First-principles data

1. orthorhombic La2IrZn (Amm2): r2SCAN 5d orbital population per La atom (occupied states) 2.3, normalized first moment of the occupied La 5d projected density of states about EF -1.96 eV, 4f orbital population per La atom (occupied states) 0.2, normalized first moment of the occupied La 4f projected density of states about EF -1.66 eV, 5d orbital population per Ir atom (occupied states) 8.1, normalized first moment of the occupied Ir 5d projected density of states about EF -2.32 eV
2. orthorhombic TlBaVO4 (Pnma): r2SCAN energy above the ground-state hull 0.0 meV/atom, cohesive energy Ec 5.47 eV atom⁻¹, ρ_calc 6.21 g/cc, ΔEf with SOC -2.568 eV atom⁻¹
3. Zr6C2N (P42/mnm): r2SCAN L* 70, CIELAB red-green coordinate a* 0.00, b* value 2, CIELAB chroma 2
4. FeNi3 (P4/mmm): r2SCAN smallest nickel–nickel separation d_min 2.46 Å, smallest iron–iron separation d_min 2.48 Å
5. hexagonal Ce2Zn17 (P6_3/mmc): r2SCAN atomic volume 16 A^3/atom; vs observed: Ce2Zn17 (R-3m): volume 16.68 Å³/atom (diffraction)
6. monoclinic Tl3ScPu2S6 (C2/m): r²SCAN+rVV10 electric field gradient Vzz at Sc 0.51 ×10²¹ V/m², EFG asymmetry parameter η at the Sc site 0.34, magnitude of e²qQ/h at the Sc site 2.73 MHz, highest nuclear quadrupole resonance frequency of scandium 0.578 MHz
7. monoclinic Sr2OBrCl (C2/m): r²SCAN+rVV10 average electron effective mass 0.69 m_0
8. BaSbP (P21/m): r²SCAN+rVV10 imaginary part of the interband dielectric function at 3 eV 6.3, imaginary part of the interband dielectric function at 5 eV 7.0
9. monoclinic Li4TiTcO6 (C2): r2SCAN atomic volume 9 A^3/atom
10. Ca2LaZn4Si4 (Immm): r2SCAN partial DOS of Ca 3d states at EF per eV and Ca atom 0.50, partial DOS of La 5d states at EF per eV and La atom 0.95, partial DOS of La 4f states at EF per eV and La atom 0.079, partial DOS of Zn 3d states at EF per eV and Zn atom 0.014, partial DOS of Si 3p states at EF per eV and Si atom 0.26
11. clinopyroxene NaCrGe2O6: r²SCAN+U electron effective mass along a direction 7° from [100] 1.5 m_0, me*[010] 2.1 m_0, me* (7° from c*) 4.5 m_0
12. rhombohedral Cs3Ag3Bi2 (R-3m): r²SCAN + spin-orbit coupling band gap Eg including spin-orbit coupling (r2SCAN) 1.15 eV